LDA gives Al9Ti2Y (space group P-3m1) a formation energy of -0.40 eV/atom.
Experiment gives MnO (Fm-3m) a band gap of 4.1 eV (powder, O K-edge x-ray emission and absorption). HSE06 gives MnO (space group P63mc) (remark: not the ground state; doubtful) a theoretical band gap of 0.30 eV.
r2SCAN gives MgRh (space group R-3m) a bulk modulus of 130 GPa.
HSE06 predicts that Ni2LaCaSi4 (space group Amm2) (+1% (100) biaxial strain) has a theoretical band gap of 0.00 eV.
rSCAN gives CuScSSe (space group P3m1) a hole mass (harmonic mean over directions) of 0.490 m_e.
r2SCAN gives AuGaS2 (space group Cc) a shear modulus (Hill average) of 18.68 GPa, a Young's modulus (Hill average) of 46.97 GPa, a Poisson's ratio (Hill average) of 0.257, a longitudinal speed of sound in a polycrystal of 3.019 km/s and a transverse speed of sound in a polycrystal of 1.727 km/s.
Experimentally, AlCuO2 (delafossite, R-3m) at ambient pressure has a thermal conductivity of 3.5 W/(m K) (298 K, bulk material) and a thermal conductivity of 3.5 W/(m K) (298 K). PET-MAD-S 1.6 (machine-learned potential) gives 2H-AlCuO2 (space group P63/mmc) (at a pressure of 4 GPa) a mean lattice thermal conductivity at 300 K of 66.05 W/(m K), a lattice thermal conductivity across the c axis at 300 K of 64.19 W/(m K), a lattice thermal conductivity along the c axis at 300 K of 69.76 W/(m K) and a mean lattice thermal conductivity at 300 K with a single isotope of each element of 67.25 W/(m K).
r2SCAN predicts that CoRhP (space group F-43m) has a formation energy of -0.61 eV/atom.
r2SCAN predicts that BeMgGe2P4 (space group I-4) (-1.2% (001) biaxial strain) has a lowest optical phonon at the zone centre (negative if imaginary) of 122.3 cm⁻¹, a mean electronic relative permittivity of 9.238 and a long-wavelength refractive index (mean over directions) of 3.039.
LDA predicts that NbGeAs (space group I4mm) has a density of states within about 0.2 eV of the Fermi level of 0.456 states/eV per atom and a mean Fermi velocity of 6.069 10⁵ m/s.
r2SCAN gives ScW5 (space group Cmmm) a phonon-limited resistivity at 300 K of 14.9 μΩ cm.
SevenNet-l3i5 (machine-learned potential) predicts that SnGaIO6 (space group P312) has a formation energy of -0.96 eV/atom.
PET-OMat-S (machine-learned potential) predicts that V2NiSi2 (space group P4/mbm) has a volume of 12.7 Å³/atom.
TM predicts that InZnTi4N2 (space group P-6m2) has a volume of 13.6 Å³/atom.
HSE06 predicts that Au4Ta (space group C2/m) (using the VAu4 cell parameters) has a density of states within about 0.4 eV of the Fermi level of 0.612 states/eV per atom.
N12 gives ferroelectric NbLiO3 (space group R3c) (under biaxial strain of +1% in the (11-20) plane, other dimensions fixed) an energy relative to the unstrained cell of 1.203 meV/atom and a mean in-plane stress, positive in tension of 2.749 GPa.